First-principles data

Formula	Symmetry	Case	Method	Result	experiment
Pt2Ge3	P-3m1, #164	-	PBE	mean density of states in a window of roughly ±0.2 eV centred on E_F 0.485 states/eV per atom; ħω_p (directional average) 6.831 eV; Drude plasma frequency for light polarized in the basal plane 7.337 eV; ħω_p,c 5.685 eV; ρ × λ (directional average) 9.101 10⁻¹⁶ Ω m²; ab-plane ρ × λ 8.003 10⁻¹⁶ Ω m²	-
SnCdS2	P4/mmm, #123	constrained to the SnGeS2 lattice	LDA	mean density of states in a window of roughly ±0.2 eV centred on E_F 0.195 states/eV per atom	-
cubic titanium monocarbide	-	-	PBEsol	mean density of states in a window of roughly ±0.2 eV centred on E_F 0.151 states/eV per atom; average electron speed at the Fermi level 5.609 10⁵ m/s; VRH shear modulus G 190.2 GPa; polycrystalline Young's modulus (Hill) 461.0 GPa; second-order elastic constant C11 556.3 GPa; second-order elastic constant C12 121.8 GPa	shear modulus = 188 GPa (isotropic average), Young's modulus = 450 GPa (fibre), C11 = 500 GPa, C12 = 113 GPa
Cd3Tl	R-3m	-	PBEsol	mean density of states in a window of roughly ±0.2 eV centred on E_F 0.332 states/eV per atom	-
PdZrP2	P4/nmm, #129	constrained to the NiZrP2 lattice	PBE	mean density of states in a window of roughly ±0.2 eV centred on E_F 0.484 states/eV per atom	-
titanium monosilicide	Cmmm, #65	biaxially strained by +3% in the (001) plane	LDA	mean density of states in a window of roughly ±0.2 eV centred on E_F 0.577 states/eV per atom; ΔE vs. the undeformed cell 16.48 meV atom⁻¹; half-trace of the in-plane stress tensor (compression negative) 6.106 GPa	-
WPF	P-6m2, #187	-	PBE+U	mean density of states in a window of roughly ±0.2 eV centred on E_F 0.919 states/eV per atom	-
WPtS4	P2/m, #10	-	PBE+D3(BJ)	mean density of states in a window of roughly ±0.2 eV centred on E_F 0.466 states/eV per atom	-